Calculated properties

stannite-type Ag2ZnGeS4
functional: SevenNet-0 (machine-learned potential)
minimum optical phonon frequency ω_min at the Γ point (imaginary modes negative): 50.84 1/cm

Ga-I, (100) plane strained biaxially by +1%
functional: PBEsol
remark: doubtful: the k-mesh, or the interpolation on it, may be too coarse
volume per atom: 19.5 Å³/atom
lab value: unstrained Ga (Cmce): volume 19.47 Å³/atom (diffraction)

ordered PbGe0.5Sn0.5 (P3m1)
functional: r2SCAN
density of states within about 0.2 eV of the Fermi energy: 0.315 states/eV per atom

CoCu (P63/mmc)
functional: PBEsol
mass per unit volume: 9.369 g/cm³
avg. NN distance rNN: 2.455 Å
length of lattice vector a: 2.455 Å
cell length c: 8.317 Å
mean distance between the copper site and the 12 closest atoms: 2.486 Å

ordered In0.25Ga0.75N (P3m1)
functional: HSE06@PBE
computed direct band gap: 1.852 eV
lab value: In0.25Ga0.75N (alloy, wurtzite, P63mc): band gap 2.71 eV (film, spectroscopic ellipsometry)

YAlO3 (Imma)
functional: r2SCAN
remark: doubtful
hole conductivity effective mass (directional harmonic mean): 1.005 m0

BiSbS3, 2D slab
functional: PBEsol
avg. NN distance rNN: 2.701 Å
geometric thickness (center to center of the outermost atoms): 6.558 Å
length of lattice vector a: 3.921 Å
lattice parameter b: 6.810 Å
avg. 1NN shell distance (S site): 2.798 Å

GeC5 (P3m1)
functional: PBEsol
length of lattice vector a: 2.767 Å
cell length c: 6.888 Å
mass per unit volume: 4.826 g/cm³
avg. NN distance rNN: 1.591 Å
shortest C–X distance (X in the first shell): 1.501 Å
largest C–ligand distance in the first coordination shell: 1.679 Å